Calculations on GeRuSe4 [Cmmm] (at 2 GPa) with GGA-PBE yield an average volume per atom of 22 Å^3/atom. With r2SCAN meta-GGA, we obtain for Ru$_{2}$Co$_{2}$PdSi$_{10}$ [R3m] a ΔE$_{f}$ of -0.3 eV atom⁻¹. Calculations on TaSbO$_{5}$ [I4mm] with GGA-PBE (remark: without LO-TO splitting) yield a highest phonon wavenumber at q = 0 (without LO–TO splitting) of 954 cm⁻¹. Measurements on LiCl (Fm-3m) find a static permittivity of 11.86 (290 K). With PBE+D3, we obtain for B1 LiCl an ε$_{s}$ of 14. Calculations on RbKH$_{4}$N$_{2}$ [Pm] with GGA-PBEsol (remark: doubtful) yield a directionally averaged hole effective mass (harmonic mean) of 1.431 m0. When TlI (Cmcm) is measured, a = 4.582, b = 12.92, c = 5.251 Å (diffraction, on the paper's own axes) and the density is 7.09 g/cm³ (specific gravity). Calculations on yellow TlI with r2SCAN+rVV10 yield a length of lattice vector a of 4.601 Å, a length of lattice vector b of 12.87 Å, a lattice constant c of 5.203 Å, a calculated density of 7.141 g/cm³, an average nearest-neighbour interatomic distance of 3.329 Å and a d$_{min}$(Tl–any atom) of 3.329 Å. Calculations on InAl$_{2}$GaO$_{6}$ [R3] with GGA-PBE yield an average volume per atom of 10 Å^3/atom. Calculations on MoAl$_{2}$ [I4/mmm] with GGA-PBEsol (remark: without LO-TO splitting) yield a highest phonon wavenumber at q = 0 (without LO–TO splitting) of 320 cm⁻¹.